With GGA-PBEsol, we obtain for NaLi2F3 (space group P21/m) a density of 2.691 g/cm³, a mean distance to the nearest neighbour of 2.017 Å, a lattice constant b of 2.957 Å, a lattice constant c of 7.315 Å and a β of the conventional cell of 90.89 °.

Calculations on fcc cobalt with GGA-PBEsol yield a density of 9.294 g/cm³, a mean distance to the nearest neighbour of 2.460 Å, a lattice constant a of 3.479 Å and a mean distance from the Co site to its 12 nearest neighbours of 2.460 Å. Experiment gives it a density of 8.8 g/cm³ (fcc, 298 K) and a = 3.554 Å (fcc, powder, in Co-W compact annealed at 800 C, X-ray diffraction).

Calculations on Ga4AlBP6 (space group Cm) with GGA-PBEsol yield a density of 3.745 g/cm³, a mean distance to the nearest neighbour of 2.225 Å, a lattice constant a of 13.96 Å, a lattice constant b of 3.720 Å, a lattice constant c of 8.918 Å and a β of the conventional cell of 105.7 °.

With GGA-PBEsol, we obtain for As1 Ca1 In1 (space group P6_3/mmc, hexagonal) a density of 5.159 g/cm³, a mean distance to the nearest neighbour of 3.046 Å, a lattice constant a of 5.007 Å, a lattice constant c of 6.813 Å and a mean distance from the In site to its 3 nearest neighbours of 2.891 Å.

With r²SCAN, we obtain for cubic perovskite thallium manganese fluoride (under uniaxial strain of +2.25% in the [001] direction) a density of 6.878 g/cm³, a mean distance to the nearest neighbour of 2.287 Å, a shortest distance from Tl to its first shell of neighbours of 2.971 Å, a longest distance from Tl to its first shell of neighbours of 3.015 Å and a mean transverse strain of -0.637 %. Experiment gives unstrained TlMnF3 (cubic perovskite, Pm-3m) a density of 6.79 g/cm³.

With GGA-PBE, we obtain for Ga1 In5 P6 (space group Cm, monoclinic) a density of 4.512 g/cm³, a mean distance to the nearest neighbour of 2.498 Å, a lattice constant a of 7.203 Å, a lattice constant b of 12.48 Å, a lattice constant c of 7.202 Å and a β of the conventional cell of 109.4 °.

Calculations on Au2 Ba1 (space group P6/mmm, hexagonal) with GGA-PBEsol yield a density of 10.74 g/cm³, a mean distance to the nearest neighbour of 3.009 Å, a lattice constant a of 4.829 Å, a lattice constant c of 4.069 Å and a mean distance from the Au site to its 3 nearest neighbours of 2.788 Å. In experiments on Au2 Ba1 (P6/mmm), a = 4.804, c = 4.119 Å.

Calculations on Co3Bi2P2 (space group C2/m) with GGA-PBE yield a density of 8.823 g/cm³, a mean distance to the nearest neighbour of 2.333 Å, a lattice constant a of 10.58 Å, a lattice constant b of 8.008 Å, a lattice constant c of 7.711 Å and a β of the conventional cell of 130.8 °.

Calculations on TiSb (titanium monoantimonide) (space group P6_3/mmc, hexagonal) (B4-type starting model) with r²SCAN yield a density of 5.261 g/cm³, a mean distance to the nearest neighbour of 2.737 Å, a lattice constant a of 4.752 Å, a lattice constant c of 5.475 Å and a shortest distance from Ti to another atom of 2.737 Å. In experiments on TiSb (P63/mmc), a = 4.07, c = 6.306 Å (NiAs type).

With GGA-PBEsol, we obtain for KLaHfPbO6 (space group F-43m) a density of 7.699 g/cm³, a mean distance to the nearest neighbour of 2.218 Å, a lattice constant a of 8.287 Å and a mean distance from the Pb site to its 6 nearest neighbours of 2.115 Å.

Calculations on ordered SrHf0.5Zr0.5O3 (space group Fm-3m, cubic) with r²SCAN yield a density of 6.363 g/cm³, a mean distance to the nearest neighbour of 2.233 Å, a lattice constant a of 8.265 Å and a mean distance from the Zr site to its 6 nearest neighbours of 2.073 Å.

With GGA-PBEsol, we obtain for Au1 Ga1 Se2 (space group P3m1, trigonal) a density of 7.034 g/cm³, a mean distance to the nearest neighbour of 2.470 Å, a lattice constant a of 4.178 Å, a lattice constant c of 6.633 Å and a mean distance from the Ga site to its 4 nearest neighbours of 2.541 Å.

Calculations on Mo (space group I4/mmm) with GGA-PBE yield a density of 9.870 g/cm³, a mean distance to the nearest neighbour of 2.639 Å, a lattice constant a of 2.639 Å, a lattice constant c of 4.636 Å and a mean distance from the Mo site to its 12 nearest neighbours of 2.864 Å. In experiments on Mo (bcc, Im-3m), the density is 10.24 g/cm³ (293 K).

With r²SCAN, we obtain for TiWVN3 (space group Imm2) a density of 9.454 g/cm³, a mean distance to the nearest neighbour of 2.064 Å, a lattice constant a of 2.962 Å, a lattice constant b of 4.205 Å, a lattice constant c of 9.157 Å and a mean distance from the W site to its 6 nearest neighbours of 2.151 Å.

With PBE+D3(BJ), we obtain for Mo1 Se1 Te1 (space group P3m1, trigonal) (pressure: 2 GPa) a density of 7.966 g/cm³, a mean distance to the nearest neighbour of 2.597 Å and a mean distance from the Mo site to its 6 nearest neighbours of 2.632 Å.

With GGA-PBEsol, we obtain for Ag1 Ga1 O1 S1 (space group R3m, rhombohedral) a density of 6.641 g/cm³, a mean distance to the nearest neighbour of 2.302 Å, a lattice constant a of 3.259 Å, a lattice constant c of 18.40 Å and a mean distance from the S site to its 6 nearest neighbours of 2.511 Å.

Calculations on Al4 Cu1 Pt1 (space group P4/mmm, tetragonal) with r²SCAN yield a density of 6.069 g/cm³, a mean distance to the nearest neighbour of 2.525 Å, a lattice constant a of 4.192 Å, a lattice constant c of 5.707 Å and a mean distance from the Pt site to its 10 nearest neighbours of 2.612 Å.

With PBE+D3(BJ), we obtain for As1 Bi1 N1 Sb1 (space group R3m, rhombohedral) a density of 8.193 g/cm³, a mean distance to the nearest neighbour of 2.537 Å, a lattice constant a of 3.802 Å, a lattice constant c of 20.39 Å and a mean distance from the Bi site to its 3 nearest neighbours of 2.393 Å.

With GGA-PBE, we obtain for Ge11 Pb1 (space group P3m1, trigonal) a density of 5.499 g/cm³, a mean distance to the nearest neighbour of 2.525 Å, a lattice constant a of 4.126 Å, a lattice constant c of 20.61 Å and a mean distance from the Pb site to its 4 nearest neighbours of 2.702 Å.

With GGA-PBEsol, we obtain for Li1 Ni2 Tl1 (space group P6_3/mmc, hexagonal) a density of 9.653 g/cm³, a mean distance to the nearest neighbour of 2.462 Å, a lattice constant a of 4.171 Å, a lattice constant c of 7.506 Å and a mean distance from the Ni site to its 11 nearest neighbours of 2.620 Å.

With GGA-PBEsol, we obtain for Cu1 O6 Pb2 Te1 (space group Fm-3m, cubic) a density of 9.292 g/cm³, a mean distance to the nearest neighbour of 2.121 Å, a lattice constant a of 7.945 Å and a mean distance from the Pb site to its 12 nearest neighbours of 2.809 Å.

Calculations on Li1 Sb1 Te2 (space group Imma, orthorhombic) with GGA-PBEsol yield a density of 5.834 g/cm³, a mean distance to the nearest neighbour of 2.990 Å, a lattice constant a of 8.510 Å, a lattice constant b of 12.11 Å and a lattice constant c of 8.484 Å.

With GGA-PBEsol, we obtain for Ba2 Fe1 Hg1 O4 (space group P4/mmm, tetragonal) a density of 6.820 g/cm³, a mean distance to the nearest neighbour of 2.231 Å, a lattice constant a of 3.896 Å and a mean distance from the Fe site to its 4 nearest neighbours of 1.909 Å.

With GGA-PBE, we obtain for Al1 Te8 V4 (space group F-43m, cubic) a density of 6.040 g/cm³, a mean distance to the nearest neighbour of 2.662 Å, a lattice constant a of 11.12 Å and a mean distance from the Te site to its first shell of neighbours of 2.757 Å.